First-principles data

compound & space group & case & method & remark & result & measured \\
\hline
Na2PtS2 & Immm & (010) surface, 9.9 Å film & mTASK & - & calculated smallest direct gap 1.028 eV & - \\
V$_{3}$SrO$_{7}$ & Pmmn, no. 59 & - & N12 & - & largest spin moment on one atom 0.969 μB & - \\
Sr2PdO3 & Immm & (010) surface, 8.0 Å film & DFT-r2SCAN & - & surface energy 1.24 J/m² & - \\
RhAg$_{2}$Sc$_{3}$Ge$_{3}$ & Amm2, no. 38 & - & DFT-HSE06 & - & calculated band gap 0.00 eV & - \\
Ag3AsS4 & Pmn21 & Ga substituting for As, 1 in 4 & r2SCAN+D3(BJ) & - & substitution energy -0.45 eV & - \\
InCoRhHf & I-4m2, no. 119 & Fe$_\text{Rh}$ center, 1 out of 8 & DFT-r2SCAN & - & density of states within about 0.4 eV of the Fermi level 0.351 states/eV per atom & - \\
GaCrTaC(11-20) surface & P-3m1, no. 164 & slab thickness = 4.5 Å & r2SCAN+rVV10 & - & density of states within about 0.2 eV of the Fermi level 0.482 states/eV per atom; spin polarisation near the Fermi level 25.84 % & - \\
AuAg$_{4}$Pd$_{5}$Mg$_{2}$ & Cm, no. 8 & - & SevenNet-l3i5 (machine-learned potential) & - & volume 16.8 Å³ per atom & - \\
P & P-3m1, no. 164 & - & rev-vdW-DF2 & - & volume 19.2 Å³ per atom & P (Cmce): volume 19.03 Å³/atom (293 K, diffraction) \\
Sn$_{3}$Sc$_{5}$ & P6$_{3}$/mcm, no. 193 & neutral H$_\text{i}$ center, in the tin-rich limit, using a cell of 32 atoms & r2SCAN+SOC & - & formation energy -0.77 eV & - \\
Mg5Rh6P & C2/m & Ni substituting for Rh (13-fold site), 1 in 12 & DFT-PBEsol & - & density of states within about 0.4 eV of the Fermi level 0.352 states/eV per atom & - \\
TiAlSiN(10-10) surface & P6$_{3}$mc, no. 186 & slab thickness = 9.8 Å & DFT-HSE06 & doubtful: this k-mesh is coarse for a metal & work function 3.69 eV & - \\
Cs2TaBr6 & P-3m1 & - & DFT-r2SCAN & - & density of states within about 0.2 eV of the Fermi level 1.127 states/eV per atom & - \\
ZnBaS$_{2}$O$_{8}$ & P-3, no. 147 & - & DFT-PBEsol & - & calculated widest gap near the Fermi level 5.231 eV; calculated gap between filled and empty levels 5.231 eV & - \\
Cs2AgGaCl6 & Fm-3m & - & DFT-PBEsol & - & calculated smallest direct gap 0.723 eV & - \\
SiBiTe$_{3}$ & - & neutral Si$_\text{Bi}$ center in a sheet, 30-atom simulation cell, with respect to the elemental phases & DFT-PBEsol & - & formation energy 1.15 eV & - \\
RbCaCl3 & R3c & neutral Cl vacancy, 30-atom cell, from the pure elements & PBEsol+D3 & doubtful: it includes the strain energy of another functional's geometry & formation energy 5.27 eV & - \\
Mo$_{3}$Nb$_{5}$(110) surface & P4/mmm, no. 123 & slab thickness = 4.5 Å & r2SCAN+D3(BJ)-ATM & - & work function 4.45 eV & - \\
GeCu$_{2}$O$_{4}$ & Fddd, no. 70 & - & PBEsol+DMFT & not the ground state & largest lasting moment of a d shell in the paramagnet 0.867 μB; largest instantaneous moment of a d shell 0.944 μB & - \\
TiW2NbO8 & Cmm2 & - & DFT-r2SCAN & - & density of states within about 0.4 eV of the Fermi level 0.315 states/eV per atom & - \\
ZrP & R3m, no. 160 & neutral Zr$_\text{i}$ center, 28-site supercell & DFT (LDA) & - & density of states within about 0.4 eV of the Fermi level 0.375 states/eV per atom & - \\
WZrPdSe$_{6}$ & - & Sb$_\text{Se}$ center (site 4 of 6) in a sheet, 1 out of 18 & DFT-PBEsol & - & substitution energy 0.76 eV & - \\
MoHfSb & I4/mmm, no. 139 & - & PET-OMat-S (machine-learned potential) & - & formation energy -0.28 eV per atom & - \\
K2HOCl & P21/m & - & WC & doubtful & hole mass (harmonic mean over directions) 3.247 m_e & - \\